First-principles data

Task: estimate the PET-OMat-S (machine-learned potential) result for tetragonal Na$_2$HgSiS$_4$ in No. 121.
Answer: volume 25 Å³/atom

Q: What does vdW-DF give for orthorhombic In$_4$N$_2$AsSb in No. 25?
A: The volume is 25 Å³/atom.

Q: What does WC give for cubic ScCuIn in No. 216?
A: The volume is 20 Å³/atom.

Task: estimate the PET-OMat-S (machine-learned potential) result for LiScSn2O6 in R3 (-2.4% uniaxial strain along [0001]).
Answer: volume 12 Å³/atom

Q: What does HSE06 give for tetragonal ZrIr$_2$In in No. 139?
A: The volume is 17 Å³/atom.

Task: estimate the r²SCAN result for monoclinic Ge$_3$Si$_6$C in No. 8 (-3% uniaxial strain along [001]).
Answer: volume 18 Å³/atom

Q: What does r2SCAN+rVV10 give for monoclinic Ge$_2$PtSe$_3$S$_3$ in No. 8?
A: The volume is 21 Å³/atom.

Q: What does LDA give for monoclinic Cd$_4$S$_2$SeTe in No. 12?
A: The volume is 22 Å³/atom.

Task: estimate the r²SCAN result for tetragonal CaBeSi$_2$N$_4$ in No. 82.
Answer: volume 10 Å³/atom

Q: What does LDA give for tetragonal Hf$_3$Te$_2$ in No. 139 (+1.5% uniaxial strain along [100])?
A: The volume is 23 Å³/atom.

Task: estimate the TM result for orthorhombic Ga$_2$Al$_3$P$_3$As$_2$ in No. 44.
Answer: volume 21 Å³/atom

Task: estimate the HSE06 result for chalcopyrite copper gallium selenide (-0.8% uniaxial strain along [100]).
Answer: volume 22 Å³/atom
As measured, unstrained CuGaSe2 (I-42d) has a volume of 21.76 Å³/atom (293 K, diffraction).